Computed values

Crystal; Space group; Case; lab value; Functional; Remark; Result
HfTi4MoSi4; P4/m; +2.4% uniaxial strain along [110]; -; OFR2; -; density of states within about 0.2 eV of the Fermi level 0.467 states/eV per atom
Mg2Y3Al; P-3m1; -; -; SevenNet-l3i5 (machine-learned potential); -; formation energy -0.24 eV per atom
TiPt2S3Se3; P3m1; +0.8% biaxial strain in the (0001) plane; -; SOGGA; doubtful: the gap is so narrow that the bands may be crossed or inverted; calculated band gap 0.14 eV
Mg4P2ClI; R-3m; -; -; DFT (PBEsol); -; volume 21.5 Å³ per atom
VW4C3; I4/mcm; -; -; r2SCAN meta-GGA; -; "density 14.92 g/cm³; mean distance to the nearest neighbour 2.234 Å; lattice constant a 8.468 Å; lattice constant c 5.107 Å; mean distance from the C site to its 10 nearest neighbours 2.466 Å"
Y2Cu2S5; P42/m; -; -; PET-OMat-S (machine-learned potential); -; volume 20.2 Å³ per atom
ZrHf2Se6; P-31m; -; -; r2SCAN+D3(BJ); -; "density 6.739 g/cm³; mean distance to the nearest neighbour 2.666 Å; lattice constant a 6.509 Å; lattice constant c 6.192 Å; mean distance from the Hf site to its 6 nearest neighbours 2.663 Å"
AgCuSn; I4/mmm; -; -; PBEsol+D3(BJ); -; density of states within about 0.2 eV of the Fermi level 0.298 states/eV per atom
La4Al2O; I4/mmm; -; -; PET-OMat-S (machine-learned potential); -; volume 28.7 Å³ per atom
AlN; R3m; -; AlN (F-43m): smallest direct gap = 5.93 eV (film, spectroscopic ellipsometry); r2SCANh; -; calculated smallest direct gap 5.622 eV
alpha-AgAlO2; -; -1.5% uniaxial strain along [11-20]; unstrained AgAlO2 (P63/mmc): volume = 11.09 Å³/atom (diffraction); SevenNet-l3i5 (machine-learned potential); -; volume 11.3 Å³ per atom
CoCl3; R-3; -; -; HSE06 hybrid DFT; -; "calculated smallest direct gap 3.173 eV; median energy of the optical transitions 6.148 eV"
Ge2SeS3; Pmc21; -; -; PET-OMat-S (machine-learned potential); -; formation energy -0.01 eV per atom
K4IrS4; C2/m; -; -; r2SCAN meta-GGA; not the ground state; formation energy -0.94 eV per atom
SrFe2Se6; P-31m; at 0.5 GPa; -; HSE06 hybrid DFT; doubtful: the cell's symmetry or starting geometry may have kept it from a lower structure; net magnetic moment 0.51 μB per atom
InBiV2O8; I-4; -; -; r2SCAN meta-GGA; -; formation energy -2.19 eV per atom
NaSbO3; Cmcm; +2% uniaxial strain along [010]; -; r2SCAN meta-GGA; -; "longest distance from Sb to its first shell of neighbours 2.002 Å; mean transverse strain -0.401 %"
Ba6Au3Sb2As; C2/m; Immm order; -; r2SCAN meta-GGA; -; volume 34.0 Å³ per atom
ScWF6; Fm-3m; -; -; r2SCAN meta-GGA; -; formation energy -3.00 eV per atom
NiTeO; P4/nmm; -; -; PET-OMat-S (machine-learned potential); doubtful: it relaxed to a cell whose proportions differ from the given one's by over 8%; volume 19.2 Å³ per atom
Nb4GaC2As; P-6m2; -; -; BEEF-vdW; -; volume 14.6 Å³ per atom
Hf4Co; Ibam; -; -; r2SCAN meta-GGA; -; formation energy -0.08 eV per atom
Ba2Mg2Sb3; C2/m; +1% uniaxial strain along [001]; -; DFT (PBEsol); -; "energy relative to the unstrained cell 0.613 meV/atom; uniaxial stress, positive in tension 0.607 GPa"
Ga4SbAs3; Cmc21; -; -; PBEsol+D3(BJ); doubtful: it includes the strain energy of another functional's geometry; energy relative to the P63mc order 2.548 meV/atom
Cd4MnPd5; P4/mmm; spins ferromagnetic; -; DFT-LDA; -; formation energy -0.33 eV per atom
Au6InSn; Cmmm; -; -; AM05; -; density of states within about 0.2 eV of the Fermi level 0.372 states/eV per atom
CuGe4; P3121; -; -; BEEF-vdW; -; formation energy 0.23 eV per atom
HfS; P63/mmc; -; -; r2SCAN meta-GGA; -; "density of states within about 0.2 eV of the Fermi level 0.281 states/eV per atom; mean Fermi velocity 5.261 10⁵ m/s; shear modulus (Hill average) 98.03 GPa; Young's modulus (Hill average) 243.7 GPa; elastic constant C11 241.9 GPa; elastic constant C12 124.9 GPa"
CdSnCl6; R-3; -; -; DD-r2SCANH; -; calculated band gap 4.32 eV
monoclinic ZrO2; P21/c; +4.5% shear strain between [010] and [100]; -; rigid-ion Morse (force field); -; "energy relative to the unstrained cell 12.78 meV/atom; shear stress 7.683 GPa"
Cs2GeCl5Br; I4mm; -; -; PET-MAD-S 1.6 (machine-learned potential); -; "shear modulus (Hill average) 5.87 GPa; Young's modulus (Hill average) 15.09 GPa; elastic constant C11 21.79 GPa; elastic constant C12 4.10 GPa; elastic constant C13 9.38 GPa; elastic constant C33 16.05 GPa"
Re3Pt5; Cmmm; -; -; r2SCAN meta-GGA; -; formation energy 0.04 eV per atom